Computed values

Sr3EuSi8 (R32) by HSE06 -> magnetic moment per atom 0.58 Bohr magnetons per atom
B1 HfN by PBEsol -> atomic volume 11.4 Å3/atom [measured: volume 11.53 Å³/atom (diffraction)]
Ga6N5P (P3m1, #156) by PET-MAD-S 1.6 (machine-learned potential) -> atomic volume 12.6 Å3/atom
Zr2NbN3 (P-3m1), -2% biaxial strain in the (0001) plane by LDA -> density of states within about 0.2 eV of the Fermi energy 0.366 states/eV per atom
Ge2SiC (Cm), +3% uniaxial strain along [001] by r2SCAN -> lattice parameter a 11.59 angstrom, b 3.536 angstrom, cell parameter along the c axis 6.457 angstrom, D_calc 4.713 g/cm³, mean nearest-neighbour distance 2.083 angstrom, minimum first-shell distance around Si 1.930 angstrom
alpha-SnO, started as Cmce by rev-vdW-DF2 -> energy relative to the Cmc21 phase -118.7 meV atom⁻¹
1T-ZrSe2 (P-3m1, #164) by HSE03 -> theoretical E_g (direct) 1.621 eV [measured: smallest direct gap 1.61 eV]
SiGe3O8 (Pmmm, #47) by SevenNet-l3i5 (machine-learned potential) -> atomic volume 9.3 Å3/atom
monoclinic In2Ge2O7, +1% uniaxial strain along [001] by HSE06@PBE -> theoretical E_g 3.74 eV [measured: unstrained In2Ge2O7 (C2/m): band gap 4.43 eV]
Ga3AlAs4 (Cm, #8), +1.5% uniaxial strain along [001] by PET-OMat-S (machine-learned potential) -> E_strained − E_unstrained 1.496 meV atom⁻¹, uniaxial stress (tension positive) 1.335 GPa
Ba3TaTi2O9 (P4/mmm, #123), +1% uniaxial strain along [110] by PBE -> lattice parameter a 4.083 angstrom, cell parameter along the c axis 12.26 angstrom, D_calc 6.766 g/cm³, mean nearest-neighbour distance 2.174 angstrom, minimum first-shell distance around Ba 2.795 angstrom, maximum distance from Ba to its first-shell neighbors 2.993 angstrom
TaNb5Mo6Al4 (C2, #5) by r2SCAN -> heat of formation -0.26 eV atom⁻¹